Computed values

formula & space group & case & theory & remark & result & expt. \\
\hline
B2 NiAl & Pm-3m & neutral Ni vacancy, 32-atom cell & DFT (PBEsol) & - & density of electronic states g(E) within roughly 0.4 eV on either side of the Fermi level 0.422 states/eV per atom & - \\
tetragonal LiBS$_2$ (lithium metathioborate) & I$\bar{4}$2d & - & DFT (PBEsol) & - & average volume per atom 14 Å3/atom & - \\
orthorhombic TaB$_2$ (tantalum diboride) & Cmmm & - & DFT (PBE) & - & density of electronic states g(E) within roughly 0.4 eV on either side of the Fermi level 0.331 states/eV per atom; ħω_p (directional average) 8.995 eV; (ρλ)_avg over directions 5.926 10⁻¹⁶ Ω m² & - \\
tetragonal FeSe (iron selenide) & P4/nmm & 2D slab, 1L & PET-OMat-S (machine-learned potential) & doubtful: it includes the strain energy of another functional's geometry & formation energy per atom -0.3 eV atom⁻¹ & - \\
HfZrTiN3 & Imm2 & - & DFT (PBEsol) & - & formation energy per atom -1.9 eV atom⁻¹ & - \\
monoclinic tantalum niobium oxide (TaNbO$_5$) & P2$_1$/m & (010)-oriented surface, 5.7 Å slab & HSE06@PBE & - & IP 7.4 eV & - \\
monoclinic SnGeS$_2$ & Cm & (010)-oriented surface, 3.9 Å slab & SevenNet-l3i5 (machine-learned potential) & - & surface formation energy 0.1 J/m^2 & - \\
InGaTe2 & - & sheet & HSE06@PBE & doubtful & IP 5.7 eV & - \\
Si (silicon) & - & substitutional C, 1 in every 32 substituted & DFT (PBEsol) & - & lattice parameter a 5.364 angstrom; doped-site bond distance d$_{avg}$, averaged over the 4 nearest neighbours 1.982 angstrom; per-atom volume change ΔV/V$_0$ -3.924 % & - \\
rhombohedral Al$_5$PAs$_4$ & R3m & neutral Al vacancy (site 5 of 5), 30-atom cell, μ$_i$ = μ$_i$(pure element) & PBEsol+D3 & doubtful: it includes the strain energy of another functional's geometry & E$_f$ 4.4 eV & - \\
trigonal TiSi$_5$C$_6$ & P3m1 & - & hybrid DFT (HSE06) & - & calculated widest gap in the density of states around E$_F$ 1.771 eV; calculated occupied-unoccupied gap 1.771 eV & - \\
triclinic cobalt copper arsenide (CoCuAs$_4$) & P$\bar{1}$ & - & PET-OMat-S (machine-learned potential) & - & average volume per atom 18 Å3/atom & - \\
trigonal TiMoCN & P3m1 & neutral Mo vacancy (next to 3 C and 3 N), 32-atom cell, μ$_i$ = μ$_i$(pure element) & PET-OMat-S (machine-learned potential) & - & E$_f$ 4.6 eV & - \\
orthorhombic calcium fluoride & - & - & DFT (PBE) & - & average volume per atom 13 Å3/atom & CaF2 (Fm-3m): volume = 13.50 Å³/atom (100 K, diffraction) \\
trigonal Nb$_2$N (diniobium nitride) & P$\bar{3}$m1 & substitutional W on the Nb site, 1 in every 18 substituted & DFT (PBE) & - & lattice parameter a 3.131 angstrom; lattice constant c 4.832 angstrom; doped-site bond distance d$_{avg}$, averaged over the 3 nearest neighbours 2.169 angstrom; per-atom volume change ΔV/V$_0$ -0.595 % & - \\
trigonal nickel telluride (Ni$_5$Te$_8$) & P$\bar{3}$m1 & - & PET-OMat-S (machine-learned potential) & - & formation energy per atom -0.2 eV atom⁻¹ & - \\